{"compound": "Ta12V36BeC12", "space_group": "Pm, monoclinic", "system": "nonmagnetic calculation", "method": "DFT (r2SCAN)", "atomic volume [Å3/atom]": 12.1}
{"compound": "Sc7Pd2Te2", "space_group": "Imm2, orthorhombic", "method": "DFT (r2SCAN)", "atomic volume [Å3/atom]": 22.5}
{"compound": "Cu16GeSi7Se16S8", "space_group": "Pm, monoclinic", "method": "r2SCANh", "atomic volume [Å3/atom]": 19.6}
{"compound": "BaSr3Zr4O12", "space_group": "I4mm, tetragonal", "method": "r2SCAN+rVV10", "atomic volume [Å3/atom]": 14.2}
{"compound": "ScTcGe2", "space_group": "Immm, orthorhombic", "method": "DFT (r2SCAN)", "atomic volume [Å3/atom]": 16.6}
{"compound": "Ba7Cu16ScO16", "space_group": "I-42m", "method": "r2SCANh", "atomic volume [Å3/atom]": 15.8}
{"compound": "BaPd(SeO3)2", "space_group": "C2/c, monoclinic", "method": "DFT (r2SCAN)", "atomic volume [Å3/atom]": 17.3}
{"compound": "Sm11Y5O24", "space_group": "P1, triclinic", "method": "DFT (r2SCAN)", "atomic volume [Å3/atom]": 15.9}
{"compound": "Cu2In2Te3S", "space_group": "C2, monoclinic", "method": "r2SCAN+rVV10", "atomic volume [Å3/atom]": 27.4}
{"compound": "ordered Mg0.2Zn0.8Te", "space_group": "I-4m2, tetragonal", "method": "r2SCAN+rVV10", "atomic volume [Å3/atom]": 29.1}
{"compound": "MgBe15Si16As16P16", "space_group": "P1, triclinic", "method": "r2SCANh", "atomic volume [Å3/atom]": 17.9}
{"compound": "MoRe2Se4", "space_group": "P1, triclinic", "method": "r2SCAN+rVV10", "atomic volume [Å3/atom]": 21.1}
{"compound": "AgCr7N16", "space_group": "Amm2", "method": "DFT (r2SCAN)", "atomic volume [Å3/atom]": 8.8}
{"compound": "FeGaAl", "space_group": "P4/nmm", "method": "DFT (r2SCAN)", "atomic volume [Å3/atom]": 13.0}
{"compound": "Hf3In2N2", "space_group": "R-3m, rhombohedral", "method": "DFT (r2SCAN)", "atomic volume [Å3/atom]": 16.4}
{"compound": "Nb10C7", "space_group": "C2/m, monoclinic", "method": "DFT (r2SCAN)", "atomic volume [Å3/atom]": 13.0}
{"compound": "SrNd2Al2O7", "space_group": "I4/mmm", "method": "hybrid DFT (HSE06)", "atomic volume [Å3/atom]": 11.6}
{"compound": "Cs2K2Au", "space_group": "P4/mmm", "method": "DFT (r2SCAN)", "atomic volume [Å3/atom]": 70.9}
{"compound": "Cu3AsSe3S", "space_group": "Cm, monoclinic", "method": "hybrid DFT (HSE06)", "atomic volume [Å3/atom]": 20.8}
{"compound": "BiTi7Si8O28", "space_group": "C2, monoclinic", "method": "r2SCAN+U", "atomic volume [Å3/atom]": 11.3}
{"compound": "MnCo3B4", "space_group": "P21/m, monoclinic", "method": "DFT (r2SCAN)", "atomic volume [Å3/atom]": 7.8}
{"compound": "Zr3GeAs5", "space_group": "Pm, monoclinic", "method": "DFT (r2SCAN)", "atomic volume [Å3/atom]": 19.1}
{"compound": "Ca3AlN3", "space_group": "P21/c", "method": "r2SCAN+rVV10", "atomic volume [Å3/atom]": 14.4}
{"compound": "TiAu3", "space_group": "Pmmn", "method": "DFT (r2SCAN)", "atomic volume [Å3/atom]": 16.9}
{"compound": "Y2Co3Ru3B4", "space_group": "P2/m, monoclinic", "method": "DFT (r2SCAN)", "atomic volume [Å3/atom]": 12.0}
{"compound": "VNi15Al4", "space_group": "P4/mmm, tetragonal", "method": "DFT (r2SCAN)", "atomic volume [Å3/atom]": 10.9}
{"compound": "Ni2Pt", "space_group": "I41/amd, tetragonal", "method": "DFT (r2SCAN)", "atomic volume [Å3/atom]": 12.3}
{"compound": "ilmenite-type ZnSiO3", "space_group": "R-3, rhombohedral", "method": "DFT (r2SCAN)", "atomic volume [Å3/atom]": 9.0, "expt.": "ZnSiO3 (C2/c): volume 11.05 Å³/atom (diffraction)"}
{"compound": "Mg5Rh2", "space_group": "P63/mmc, hexagonal", "method": "revTPSS", "atomic volume [Å3/atom]": 18.1, "expt.": "volume 18.09 Å³/atom (diffraction)"}
{"compound": "Pt2Cu", "space_group": "Pnma, orthorhombic", "method": "DFT (r2SCAN)", "atomic volume [Å3/atom]": 14.2}
{"compound": "Ag24Mg7CrF48", "space_group": "P-1, triclinic", "method": "DFT (r2SCAN)", "atomic volume [Å3/atom]": 13.2}
{"compound": "PbY4Ti3O14", "space_group": "R-3m", "method": "DFT (r2SCAN)", "atomic volume [Å3/atom]": 12.2}